Calculated properties

According to PET-OMat-S (machine-learned potential), ZrNbTi2Si4 (Pmmm) has a heat of formation of -0.47 eV atom⁻¹.
According to PBEsol, the tin tungsten oxide SnWO<sub>5</sub> (Cm, No. 8) (under an applied pressure of 10 GPa) (remark: doubtful) has an average electron effective mass of 1.32 m_e.
At the PBE level, Ti<sub>2</sub>N<sub>2</sub>O (Cc, No. 9) (biaxial ε<sub>∥</sub> = -3.6%, (001) plane) (remark: doubtful) shows an orientationally averaged effective hole mass (harmonic average) of 2.107 m_e.
According to PBE, W2GeSi3 (Amm2) (-1% uniaxial strain along [100]) has a V/N of 14.0 Å³ per atom.
According to r2SCAN, Ti<sub>3</sub>Mo<sub>3</sub>C<sub>2</sub>O<sub>4</sub> (P-3m1, No. 164) (constrained to the Ti<sub>3</sub>Mo<sub>3</sub>C<sub>2</sub>N<sub>4</sub> lattice) (remark: doubtful: the average over energy may be far from the value at the Fermi level itself, and can even change the other way) has a N(E) within ~0.4 eV of E<sub>F</sub> of 0.427 states/eV per atom.
At the WC level, the cadmium magnesium sulfide Cd<sub>2</sub>MgS<sub>3</sub> (P3m1, No. 156) (biaxial ε<sub>∥</sub> = +2.4%, (0001) plane) shows an orientationally averaged effective hole mass (harmonic average) of 0.419 m_e.
According to MACE-MPA-0 (machine-learned potential), AuZn<sub>2</sub>SbO<sub>4</sub> (P2/m, No. 10) (remark: without LO-TO splitting) has a maximum zone-center phonon frequency (no LO-TO splitting) of 451 cm⁻¹.
According to PBE, Si6GeC5 (P31m) (-1% biaxial strain in the (0001) plane) has a relative change in the (0001) interplanar spacing of 0.215 %.
According to HSE06@PBE, In<sub>2</sub>SeS (Pm, No. 6) has a theoretical minimum direct band gap of 1.177 eV.
At the LAK level, CaMgOS (R3m, No. 160) (under an applied pressure of 2.5 GPa) shows a theoretical VBM–CBM gap of 3.24 eV.
According to GW (G₀W₀@PBE), the barium strontium titanium oxide BaSrTi<sub>2</sub>O<sub>6</sub> (Cm, No. 8) has a theoretical VBM–CBM gap of 3.55 eV. As measured, Ba0.5Sr0.5TiO3 (alloy, Pm-3m) has an optical gap of 3.96 eV (film).
At the r2SCAN level, TaC (F-43m) shows a V/N of 14.0 Å³ per atom. As measured, TaC (Fm-3m) has a volume of 11.04 Å³/atom (diffraction).
At the r²SCAN+D4 level, AuIn<sub>3</sub> intermetallic (P6<sub>3</sub>/mmc, No. 194) shows a N(E) within ~0.2 eV of E<sub>F</sub> of 0.373 states/eV per atom.
According to PBE, MgZnSiO<sub>4</sub> (C2/m, No. 12) (-3% [010] uniaxial strain, lateral dimensions fixed) has an energy difference ΔE with respect to the unstrained lattice of 5.820 meV atom⁻¹ and a σ (uniaxial, tension positive) of -5.597 GPa.
At the PET-OMat-S (machine-learned potential) level, CuInO2 (P4mm) (at 12 GPa) shows a V/N of 11.2 Å³ per atom. When CuInO2 (R-3m) at ambient pressure is measured, the volume is 13.60 Å³/atom (diffraction).
According to PW91, the yttrium tantalum niobium oxide Y<sub>2</sub>TaNbO<sub>8</sub> (C2, No. 5) (+1.5% uniaxial strain parallel to [010]) has a V/N of 12.6 Å³ per atom.
According to r2SCAN, the hafnium tantalum niobium carbide HfTa<sub>2</sub>Nb<sub>2</sub>C<sub>5</sub> (Cm, No. 8) (biaxial ε<sub>∥</sub> = -0.8%, (001) plane) has a theoretical VBM–CBM gap of 0.00 eV.
At the MACE-MPA-0 (machine-learned potential) level, the cesium niobium oxide Cs<sub>3</sub>NbO<sub>8</sub> (I-42m, No. 121) shows a V/N of 20.0 Å³ per atom.
According to HSE06@PBE, AuBr₂ClCs (Cm) ((100)-plane biaxial strain: +2%, cell clamped out of plane) has a theoretical VBM–CBM gap of 0.95 eV.
According to PET-OMAD-S (machine-learned potential), the scandium aluminum nitride Sc<sub>3</sub>AlN<sub>4</sub> (Cmmm, No. 65) (biaxial ε<sub>∥</sub> = +1.6%, (001) plane) has an energy difference ΔE with respect to the unstrained lattice of 7.851 meV atom⁻¹ and a half-trace of the in-plane stress tensor (compression negative) of 7.333 GPa.
According to SevenNet-l3i5 (machine-learned potential), SnGeSiN<sub>4</sub> (Pm, No. 6) (biaxial ε<sub>∥</sub> = -1%, (100) plane) has an energy difference ΔE with respect to the unstrained lattice of 1.859 meV atom⁻¹ and a half-trace of the in-plane stress tensor (compression negative) of -2.229 GPa.
At the LDA level, SnGeSSe3 (P3m1) (remark: doubtful: it includes the strain energy of another functional's geometry) shows a heat of formation of -0.27 eV atom⁻¹.
At the HSE06@PBE level, the tantalum selenide Ta<sub>2</sub>Se<sub>5</sub> (Pmmn, No. 59) shows a theoretical VBM–CBM gap of 1.37 eV.
At the PBE+D3(BJ) level, the tungsten molybdenum sulfide W<sub>3</sub>MoS<sub>8</sub> (Imm2, No. 44) (biaxial ε<sub>∥</sub> = -3%, (010) plane) shows a theoretical minimum direct band gap of 1.324 eV. In experiments on Mo0.25W0.75S2 (alloy, P63/mmc), the optical gap is 1.9 eV (1 layer, reflectance contrast at room temperature).